Compound  Space group  Case  Method  Remark  Volume per atom [Å3/atom]  measured
BaNaTe3Y  Cmcm  -  PET-OMAD-S (machine-learned potential)  -  32.7  -
BiP (bismuth phosphide)  P2_1/m  under an applied pressure of 0.5 GPa  r2SCAN  -  27.2  -
Cd2HgSnTe4  P1  -  PBEsol  -  32.6  -
Al3Cd3Ir2Rh4  Pmmm  -  r2SCAN  -  14.8  -
Mn2FePd6  Fmmm  -  MACE-MPA-0 (machine-learned potential)  not the ground state  15.0  -
Ni5Pr  P6/mmm  biaxial ε∥ = +2.4%, (0001) plane  CHGNet 0.3.0 (machine-learned potential)  -  14.4  unstrained Ni5Pr (P6/mmm): volume 14.12 Å³/atom (diffraction)
Na2Sc2As2O  I4/mmm  +3.6% uniaxial strain along [001]  SevenNet-l3i5 (machine-learned potential)  -  20.7  -
GeIr3SiTi  P-6m2  -  r2SCAN  -  14.4  -
Sc4AgNi2Zn  R-3m  -  HSE06  -  17.6  -
pyrochlore lanthanum stannate  -  -  r2SCAN  -  14.0  -
MoNb2TaW12  Fmmm  under an applied pressure of 12 GPa  PET-MAD-S 1.6 (machine-learned potential)  -  15.5  -
Mg7S2Se2Te3  R3m  -  r2SCAN  -  28.1  -
Mo3Pt2W3  P-4m2  biaxial ε∥ = -2.4%, (001) plane  optPBE-vdW  -  15.6  -
ClI3Zr  P6_3mc  -  vdW-DF  -  48.4  -
KrF2 (krypton difluoride)  P4_2/mnm  under an applied pressure of 4 GPa  r2SCAN+D3(BJ)  -  16.9  -
Al5CoPd4  P4/mmm  -  PBEsol  -  13.6  -
Zr5N4  R-3m  -  r2SCAN  -  13.4  -
Cd3S2Te4Zn3  P3m1  -  SCAN+rVV10  -  27.9  -
C2N2NbTi3  R3m  -4.5% axial strain in the [11-20] direction  r2SCAN  -  9.9  -
CdHgZn2S3Se  Cm  -  r2SCAN  -  23.3  -
CuSc6SeTe  P-62c  -  r2SCAN  -  20.9  -
Cu4Zn3  Immm  -  HSE06  -  12.9  -
AuVS2  R-3m  at 5 GPa  WC  -  15.7  AuVS2 (P63/mmc) at ambient pressure: volume 16.49 Å³/atom (diffraction)
beta-zinc molybdate  -  -  WC  -  10.8  ZnMoO4 (P-1): volume 14.27 Å³/atom (diffraction)